PET-OMat-S (machine-learned potential) gives tetragonal Na<sub>2</sub>NbO<sub>6</sub>Ta [P4/mmm, No. 123] (pressure: 12 GPa) an enthalpy relative to the Pmm2 phase of 1.52 meV/atom. DFT (PBEsol) predicts that TiAlN2 [Pmmn] has a mass density of 4.826 g cm⁻³, an average nearest-neighbour interatomic distance of 2.026 angstrom, a unit cell dimension a of 2.908 angstrom, a b of 4.110 angstrom, a unit-cell parameter c of 5.923 angstrom and a mean distance between the titanium site and the 6 closest atoms of 2.109 angstrom. DFT (PBEsol) gives Nb [Im-3m] a bulk elastic modulus of 180 GPa. Experiment gives it a bulk modulus of 171 GPa (isothermal, diamond anvil cell XRD). MACE-MPA-0 (machine-learned potential) predicts that monoclinic CoMnSb<sub>4</sub> [P2/m, No. 10] has an atomic volume of 21.2 Å³ per atom. DFT (LDA) predicts that orthorhombic GaInPSb [Pmm2, No. 25] has an atomic volume of 26.2 Å³ per atom. DFT (LDA) predicts that trigonal Ga<sub>2</sub>Ge<sub>2</sub>O<sub>5</sub> [P-3m1, No. 164] has a hole effective mass (harmonic mean over directions) of 1.025 m0. MS2 gives rock-salt AgBr [Fm-3m, No. 225] (remark: without LO-TO splitting) an ω<sub>max</sub>(Γ) of 83 1/cm. Experimentally, it has a highest zone-centre phonon of 85 cm⁻¹ (25 K, far-infrared reflection). DFT (LDA) predicts that fcc Ni has a θ<sub>D</sub>^el of 527.5 K. Experimentally, it has a Debye temperature of 440 K (calorimetric).